{"formula": "hexagonal Mn3Sn", "sg": "P6_3/mmc", "measured": "ordered moment 3 μB (for Mn, by neutron diffraction)", "xc": "optB86b-vdW", "largest spin moment on one atom [μB]": 1.721}
{"formula": "CrCl3", "sg": "C2/m", "case": "sheet, 1 layer", "xc": "HSE03", "largest spin moment on one atom [μB]": 3.001}
{"formula": "tetragonal lithium hexafluoromanganate(IV)", "sg": "P4_2/mnm", "xc": "PBEsol+U", "largest spin moment on one atom [μB]": 2.878}
{"formula": "thortveitite-type Mn2P2O7", "sg": "C2/m", "xc": "WC", "remark": "not the ground state", "largest spin moment on one atom [μB]": 4.593}
{"formula": "VO", "sg": "R-3m", "xc": "DFT (PBE)", "largest spin moment on one atom [μB]": 1.807}
{"formula": "orthorhombic ditantalum pentoxide", "sg": "Pbam", "case": "Ta_i⁰ center, 28-atom supercell", "xc": "DFT (PBEsol)", "remark": "doubtful", "largest spin moment on one atom [μB]": 0.464}
{"formula": "GaAl2B2N5", "sg": "R3m", "case": "C substituting for N (site 3 of 5), 6.67% C", "xc": "vdW-DF-cx", "largest spin moment on one atom [μB]": 0.432}
{"formula": "orthorhombic ordered Sn0.75Ge0.25O2", "sg": "Immm", "case": "N_O center (site 3 of 3), 1 out of 16", "xc": "DFT (PBE)", "largest spin moment on one atom [μB]": 0.929}
{"formula": "Pb2WMoO8", "sg": "C2", "case": "In substituting for Pb (site 1 of 2), 1 in 4", "xc": "DFT (PBE)", "remark": "doubtful", "largest spin moment on one atom [μB]": 0.407}
{"formula": "β-Mn2V2O7", "sg": "C2/m", "case": "(110) surface, 5.1 Å film", "xc": "r2SCAN meta-GGA", "largest spin moment on one atom [μB]": 4.443}
{"formula": "rhombohedral copper chromium disulfide(11-20)", "sg": "R3m", "case": "6.9-Å-thick slab", "xc": "r2SCAN meta-GGA", "largest spin moment on one atom [μB]": 2.869}
{"formula": "FeSi-type cobalt monogermanide(0 0 1)", "case": "6.9-Å-thick slab", "xc": "r2SCAN meta-GGA", "largest spin moment on one atom [μB]": 1.192}